Simulation summary

compound; space group; theory; result; measured
aluminum arsenide (AlAs); -; DFT (PBEsol); a-axis length 5.677 angstrom; a = 5.665 Å (zincblende, 300 K)
α-ThC2; C2/c; AM05; "a-axis length 6.662 angstrom; b lattice parameter 4.218 angstrom; lattice parameter c 6.634 angstrom; unit cell parameter beta 103.70 deg"; a = 6.691, b = 4.231, c = 6.744 Å (monoclinic C2/c, powder, on the paper's own axes)
La3 Si2; P4/mbm; rVV10; "a-axis length 7.977 angstrom; lattice parameter c 4.474 angstrom"; a = 7.87, c = 4.5 Å
C14 Laves phase TiCr₂; -; B3LYP; "a-axis length 4.908 angstrom; lattice parameter c 7.805 angstrom"; a = 4.932 Å (hexagonal)
Li₂SO₄·H₂O; P2₁; vdW-DF-cx; "a-axis length 5.519 angstrom; b lattice parameter 4.847 angstrom; lattice parameter c 8.216 angstrom; unit cell parameter beta 106.94 deg"; a = 5.455, b = 4.869, c = 8.176 Å (diffraction, on the paper's own axes)
alpha-phosphorus sesquisulfide; -; DFT (LDA); "a-axis length 9.999 angstrom; b lattice parameter 9.224 angstrom; lattice parameter c 13.254 angstrom"; a = 10.456, b = 9.548, c = 13.625 Å (diffraction, on the paper's own axes)
cobalt monoboride (CoB); Pnma; AM05; "a-axis length 5.062 angstrom; b lattice parameter 3.048 angstrom; lattice parameter c 3.882 angstrom"; a = 5.25, b = 3.042, c = 3.956 Å (powder X-ray diffraction, on the paper's own axes)
defect chalcopyrite cadmium indium telluride; -; HSE06+D3; "a-axis length 6.185 angstrom; lattice parameter c 12.265 angstrom"; a = 6.205, c = 12.4 Å (thiogallate)